crystal	space group	system	experiment	theory	remark	result
Zr2SeTe3	-	sheet	-	HSE12	-	CBM depth below vacuum 4.9 eV
Mg5 S2 Se2 Te1	Cm	-	-	DFT-r2SCAN	doubtful	conduction-band effective mass 0.31 mₑ
C1 Ni1 Pt1 Y2	P4/mmm	point defect V_C^{0}, 30-atom cell, μ_i = μ_i(pure element)	-	DFT-HSE06	doubtful: it includes the strain energy of another functional's geometry	defect formation energy 0.5 eV
Ge2 Pd1 Pt3(110) surface	Pmc2_1	film thickness 9.9 Å	-	EV93	-	D(E) averaged from about 0.2 eV below to about 0.2 eV above E_F 0.359 states/eV per atom
Ta1 W1	P4/nmm	point defect Sc_Ta, substituted fraction x = 1/16	-	DFT-r2SCAN	-	substitutional energy 1.3 eV
Au1 Cu1 In1 Y1(110) surface	F-43m	film thickness 4.8 Å	-	DFT-PBEsol	-	surface energy 1.2 J m-2
Be1 C1 N2	I-42d	point defect Sb_Be, substituted fraction x = 1/12	-	DFT-HSE06	doubtful: it includes the strain energy of another functional's geometry	substitutional energy 5.7 eV
Ni3Fe	P4/nmm	-	Ni3Fe (Pm-3m): ordered moment 2.75 μB (for Fe, neutron diffraction)	DFT-PBEsol	-	D(E) averaged from about 0.2 eV below to about 0.2 eV above E_F 1.259 states/eV per atom; spin polarization near the Fermi level -62.81 %; largest on-site spin moment 2.405 μB
Al1 B1 Ta1(001) surface	Cmcm	film thickness 4.6 Å	-	DFT-HSE06	-	calculated band gap 0.0 eV
Cu2 Rb1 S4 V1	Ama2	point defect Tl_Rb, substituted fraction x = 1/4	-	DFT-PBEsol	-	substitutional energy 2.0 eV
Ir1 Mg1 Zn2	I-4m2	point defect Au_Mg, substituted fraction x = 1/9	-	DFT-r2SCAN	-	lattice parameter a 3.768 Å; unit-cell parameter c 8.156 Å; average distance from the dopant site to its 12 nearest neighbors 2.755 Å; volume change per atom 0.326 %
Bi2 Cs1 F7	-	(100) surface slab, ≈7-Å-thick layer, indices in the ordered crystal's lattice basis	-	MS1	-	IP 6.6 eV
Cd3 O7 Zn4	Cm	point defect Mg_Zn (site 1 of 4), substituted fraction x = 1/12	-	DFT-r2SCAN	-	lattice parameter a 5.780 Å; b 3.338 Å; unit-cell parameter c 19.78 Å; average distance from the dopant site to its 4 nearest neighbors 1.999 Å; volume change per atom 0.038 %
Pt5Pd3	P4/mmm	(110) surface, 9.8 Å film	-	DFT-PBEsol	-	work function Φ 5.5 eV
HfZr2Pd4As4	P1	neutral As vacancy (site 2 of 4), 33-atom cell, from the pure elements	-	PET-OMat-S (machine-learned potential)	-	defect formation energy 2.7 eV
Ca1 Cu2 P2 Sr1(11-20) surface	P-3m1	film thickness 4.0 Å	-	N12	-	CBM depth below vacuum 2.2 eV
Co5 Pd3	R3m	-	-	DFT-PBEsol	-	D(E) averaged from about 0.4 eV below to about 0.4 eV above E_F 1.120 states/eV per atom; spin polarization near the Fermi level -62.72 %; largest on-site spin moment 1.944 μB
Ir7 Rh3(100) surface	C2/m	film thickness 13.5 Å	-	MACE-MPA-0 (machine-learned potential)	-	surface energy 2.8 J m-2
Ge1 Ni1 Sn2 Sr1	I4mm	point defect V_Ge^{0}, supercell of 25 atoms	-	DFT-r2SCAN	-	D(E) averaged from about 0.4 eV below to about 0.4 eV above E_F 0.363 states/eV per atom
Cu1 Nb16 Rh15	I4/mmm	-	-	r²SCAN+D3(BJ)	-	D(E) averaged from about 0.4 eV below to about 0.4 eV above E_F 0.809 states/eV per atom
Ca1 F2(311) surface	Fm-3m	film thickness 9.8 Å	bulk Ca1 F2 (Fm-3m): band gap 12.0 eV	HISS	-	calculated band gap 8.7 eV
tetragonal LaVO4	-	point defect Au_V, substituted fraction x = 1/6	-	DFT-r2SCAN	-	total magnetization of the cell 2 μB; largest on-site spin moment 0.389 μB
Co3 Mo1 Si5(11-20) surface	P3m1	film thickness 7.5 Å	-	DFT-r2SCAN	-	D(E) averaged from about 0.2 eV below to about 0.2 eV above E_F 0.453 states/eV per atom
Cd2 Te7 Zn5	R3m	-	-	WC	-	calculated maximum bandgap in the neighbourhood of the Fermi energy 0.749 eV; calculated E_LUMO − E_HOMO 0.749 eV
Br4 Ca1 Li2(110) surface	C2/m	film thickness 8.1 Å	-	PBEsol+D3(BJ)	-	CBM depth below vacuum 2.4 eV
BiSb3SeTe5	Imm2	-	-	DFT-r2SCAN	-	formation energy 0.0 eV per atom
Rh4Bi3PS4	R3	-	-	DFT-r2SCAN	-	hole effective mass (harmonic mean over directions) 0.422 mₑ; median photon energy hν for optical transitions 2.288 eV; alloy formation enthalpy from the P213 parent compounds RhBiS and RhPS 69.97 meV atom⁻¹
La5 Pd5 Zn2	C2/m	-	-	DFT-PBEsol	-	D(E) averaged from about 0.4 eV below to about 0.4 eV above E_F 0.660 states/eV per atom
Cu5 Pt5 Y2	Pmmm	point defect Y_Pt^{0} (next to 4 Cu, 5 Pt and 3 Y), supercell of 24 atoms	-	DFT-HSE06	-	D(E) averaged from about 0.4 eV below to about 0.4 eV above E_F 0.330 states/eV per atom
Al1 Ga2 P1 Sb2	Cm	point defect As_Sb, substituted fraction x = 1/10	-	r²SCAN+D3(BJ)	-	calculated maximum bandgap in the neighbourhood of the Fermi energy 1.020 eV; calculated E_LUMO − E_HOMO 1.020 eV
CoNiCu5	C2/c	-	-	DFT-r2SCAN	doubtful	alloy formation enthalpy from the Immm parent compounds Co2Cu5 and Ni2Cu5 -6.025 meV atom⁻¹
Ba2 O5 W1	Pnma	point defect Fe_W, substituted fraction x = 1/4	-	DFT-PBEsol	-	total magnetization of the cell 4 μB; largest on-site spin moment 2.102 μB